Computed values

Formula & Space group & System & Method & Computed lowest direct bandgap [eV] & measured \\
\hline
LaO$_{3}$Sc & #156 & - & PBEsol & 3.776 & LaO3Sc (Pnma): band gap 6.0 eV (onset of optical conductivity) \\
Pb8Cd2S5Te5 & Cm & -1% uniaxial strain along [100] & PBE & 0.969 & - \\
tetragonal Ruddlesden-Popper Hf$_{2}$O$_{7}$Sr$_{3}$ & - & - & HSE06 & 5.475 & - \\
ordered In$_{0.5}$Ga$_{0.25}$Al$_{0.25}$P & Cm, #8 & biaxial ε$_{∥}$ = -3%, (001) plane & HSEsol & 1.914 & - \\
Al$_{2}$LaO$_{6}$Sc & #44 & - & PBEsol & 3.699 & - \\
AlInS$_{3}$ & #194 & - & LDA & 1.230 & - \\
Zr2S3Se & P3m1 & - & HSE06@PBE & 2.096 & - \\
α-quartz SiO2 & P3221 & - & HSE06 & 7.904 & SiO2 (P42/mnm): optical gap 8.75 eV (single crystal, 290 K, optical absorption threshold) \\